Simulation summary

AgPdZn2 (space group P2/m, no. 10) by PW91 → calculated band gap 0.0 eV
Sn2GeSi (space group R3m, no. 160) by r2SCAN meta-GGA → calculated band gap 0.0 eV
MgCd3SSe3 (space group R3m, no. 160), (11-20) face, 10.6 Å thick film by RPBE → calculated band gap 1.9 eV
vacancy-ordered double perovskite Cs2SnCl6 (space group Fm-3m) by DFT (PBEsol) → calculated band gap 2.6 eV; vs observed: band gap 3.9 eV (vacancy-ordered double perovskite)
Sc3B2Al3N8 (space group Pm, no. 6) by WC → calculated band gap 2.0 eV
Sr2HfZrO6 (space group P4/mmm, no. 123) by GLLB-SC → calculated band gap 6.6 eV
Nb2WMo2 (space group R-3m, no. 166), (0001) face, 9.2 Å thick film by DFT (PBEsol) → calculated band gap 0.0 eV
BiSb (space group P2_1/m, no. 11) by HSEsol → calculated band gap 0.0 eV
InS (space group P-6m2), sheet, 4 layers by PBE+D3(BJ) → calculated band gap 1.1 eV; vs observed: bulk InS (Pnnm): band gap 1.9 eV (single crystal, 300 K, optical measurements)
Cs4Pb4BrCl11 (space group Pm, no. 6) by r2SCAN0 → calculated band gap 5.1 eV
NaPF6 (space group Fm-3m, no. 225), (001) face, 7.8 Å thick film by PBE0@PBE → calculated band gap 10.3 eV
GeSb2Te4 (space group R3m, no. 160), 2D form, 2-layer slab by r2SCAN+rVV10 (remark: doubtful: so small a gap may close between the k-points) → calculated band gap 0.0 eV
CuPt-ordered InAlP2, (11-20) face, 4.0 Å thick film by HSE06@PBE → calculated band gap 2.8 eV; vs observed: Al0.5In0.5P (alloy, F-43m): smallest direct gap 2.61 eV (film, 6e+17 carriers per cm³, p-type cladding layer in laser structure, photoreflectance)
HfZrO4 (space group Pmmn, no. 59) by HSE06@PBE → calculated band gap 6.2 eV
In3AlGaN2As3 (space group Cm), (010) surface, 7.8 Å film by HSE03 → calculated band gap 1.2 eV
dolomite-type BaB2TiO6 (space group R-3) by DFT (PBE) → calculated band gap 2.4 eV
K2TaNbS6 (space group Pm, no. 6) by HSE06@PBE → calculated band gap 1.1 eV
Mg3ZnO4 (space group Pm-3m, no. 221) by DFT-LDA → calculated band gap 2.5 eV
KNaH2 (space group P4/mmm, no. 123), (110) face, 15.4 Å thick film by HSE06 hybrid DFT → calculated band gap 3.7 eV
CaN2, film with its surfaces parallel to the (100) planes, thickness ≈ 9 Å, Mg substituted for the outermost Ca by DFT-LDA → calculated band gap 0.0 eV
rocksalt MgSe, (001) face, 8.2 Å thick film by PW91 → calculated band gap 1.9 eV; vs observed: bulk MgSe (zinc blende, F-43m): band gap 4.05 eV (300 K)
PtNiGe (space group Pmmn, no. 59), (100) face, 7.0 Å thick film by r2SCAN meta-GGA → calculated band gap 0.0 eV
Co2FeAl (space group P4/mmm) by DFT (PBEsol) → calculated band gap 0.0 eV
CoCl2 (space group P-3m1, no. 164), 2D form, 1 layer thick by HSEsol → calculated band gap 3.8 eV; vs observed: CoCl2 (R-3m): band gap 3.9 eV (film, 1 layer, scanning tunnelling spectroscopy at low temperature)
ferroelectric LiTaO3 by HSE06@PBE → calculated band gap 5.7 eV; vs observed: band gap 4.7 eV
Ge4Se3S, 2D form by HSEsol → calculated band gap 1.4 eV
ZnO (space group P4_2/mnm, no. 136) by DFT (PBEsol) → calculated band gap 0.7 eV; vs observed: ZnO (wurtzite, P63mc): band gap 3.37 eV (bulk)
Ga5P2As3 (space group Cm, no. 8) by GLLB-SC → calculated band gap 1.7 eV; vs observed: GaAs0.6P0.4 (alloy, F-43m): band gap 1.91 eV (300 K)
LiH (space group Fm-3m, no. 225), (110) face, 11.4 Å thick film by HSE06 hybrid DFT → calculated band gap 4.1 eV
ZrSiO4 (space group I-4m2, no. 119), (100) face, 7.5 Å thick film by HSE06@PBE → calculated band gap 4.8 eV; vs observed: bulk ZrSiO4 (phase not stated): band gap 6.5 eV (approximate)
SnGeS3Se (space group P1, no. 1) by DFT (PBEsol) → calculated band gap 1.7 eV
zincblende GaN (space group F-43m, no. 216), (110) face, 9.7 Å thick film by PBE0@PBE → calculated band gap 3.3 eV; vs observed: bulk GaN (zincblende, F-43m): band gap 3.3 eV (0 K, direct)